Computed values

compound, symmetry, case, functional, remark, net magnetic moment [μB per atom], experiment
BaSr2NiS4, C2/c, -, PBEsol, not the ground state, 0.25, -
GaRh2Mn, Fm-3m, -0.75% uniaxial strain along [001], r²SCAN, -, 1.09, -
L12 Pd3Cr, -, -, LDA, not the ground state, 0.63, -
AgNi2VS4, P-42m, +1.2% uniaxial strain along [110], r2SCAN+rVV10, -, 0.25, -
EuCa2Zn2, Cmmm, -, HISS, -, 1.51, -
CoFe2Ir6Zr3, C2/m, -, PBEsol+SOC, -, 0.32, -
Ni5Cr, Cmmm, -, r²SCAN, -, 0.84, -
PdNi2Al, P4/mmm, -, r2SCAN+SOC, -, 0.20, -
beta-Co2As2O7, C2/m, at 10 GPa, mBJ, -, 0.55, -
Cu2SiO4, I-42d, -0.8% biaxial strain in the (001) plane, HSE03, -, 0.29, -
Cu2PdFe, P4mm, -2% uniaxial strain along [100], r²SCAN, -, 0.82, -
CeSeH, P63/mmc, -, HSE06, -, 0.33, -
Ga5AlCo4Ir2, I4/mmm, -, r²SCAN, -, 0.18, -
NaMoCl6, R-3, "+3% uniaxial strain along [0001], other dimensions held", PBEsol, -, 0.12, -
ReTiSSe3, P3m1, -, r2SCAN+D3(BJ), -, 0.14, -
InCo, Pm-3m, -, LAK, -, 0.60, -
Cu4NbIn, F-43m, -, PBEsol, -, 0.25, -
hexagonal SnFe3, -, -, PBEsol, -, 1.64, "saturation moment per atom = 1.7 μB (single crystal, 2 K, SQUID magnetometry)"
antiperovskite Co3ZnN, -, -, r²SCAN, -, 0.72, -
MnIr2Ga, P4/mmm, -, r2SCAN+rVV10, -, 1.00, -
FeSc3O, Pm-3m, -1% biaxial strain in the (111) plane, AM05, -, 0.24, -
BaSr2FeO5, Immm, -, r²SCAN, -, 0.44, -
AgRuCo, I4mm, -, LDA, -, 0.00, -
Ni4CoFe, Pmm2, -, rev-vdW-DF2, -, 1.10, -
Pt8Co, I4/mmm, at 10 GPa, r²SCAN, doubtful: two programs disagree under PBEsol, 0.44, -
Ga2Zn2TbSr, P-3m1, -, PBEsol, -, 0.98, -
Ir2VNbO8, Immm, -, SCAN, -, 0.06, -
AlCuNiMo, F-43m, on the lattice of TiNiCuAl, LDA, -, 0.00, -
VCs2F4, I4/mmm, -, r²SCAN, -, 0.00, -
SnRuCoMn, Pmmm, -, OFR2, -, 1.02, -
Nb2MnO6, C2/m, -, WC, -, 0.56, -
Au5Mn, P-62m, at 9 GPa, TM, -, 0.71, -